DFT results

At the r²SCAN level, monoclinic Y3Ga4Si2 (C2/m) shows a volume of 20.0 Å³/atom.

At the r²SCAN+rVV10 level, tetragonal CsBa2SnS4Cl (I4/mcm) shows a volume of 29.9 Å³/atom. As measured, CsBa2SnS4Cl (P21/c) has a volume of 30.44 Å³/atom (153 K, diffraction).

According to r²SCAN, tetragonal Ba2Au2Al6Si3 (I4mm) has a volume of 20.8 Å³/atom.

At the r²SCAN+rVV10 level, C17H16N2O4S (P-1) shows a volume of 9.3 Å³/atom.

According to r²SCAN+U, triclinic Ca2FeWO6 (P1) has a volume of 12.0 Å³/atom.

At the r²SCAN level, monoclinic KLiMnN2 (C2/m) shows a volume of 13.3 Å³/atom.

At the r²SCAN level, trigonal Ba3SrP2N6 (P-3m1) shows a volume of 19.4 Å³/atom.

At the r²SCAN level, orthorhombic Sr2RhPtIn4 (Amm2) shows a volume of 24.4 Å³/atom.

According to r²SCAN, hexagonal Sc2Ru3Si (P63/mmc) has a volume of 15.8 Å³/atom.

According to r²SCAN+U, trigonal Sr3Mn2RuO9 (P-3m1) has a volume of 11.7 Å³/atom.

According to r²SCAN+U, triclinic Ca2AgCuF8 (P-1) has a volume of 13.2 Å³/atom.

At the r²SCAN level, trigonal AgScS2 (P3m1) shows a volume of 20.9 Å³/atom.

According to r²SCAN+rVV10, monoclinic CsTlInCl3 (C2/m) has a volume of 33.5 Å³/atom.

At the r²SCAN+rVV10 level, monoclinic Y4SiSbSe2 (P2/m) shows a volume of 25.7 Å³/atom.

At the r²SCAN level, tetragonal TiIrAl5 (P4/mmm) shows a volume of 16.2 Å³/atom.

According to r²SCAN, tetragonal Ta5W (P4/mmm) has a volume of 17.6 Å³/atom.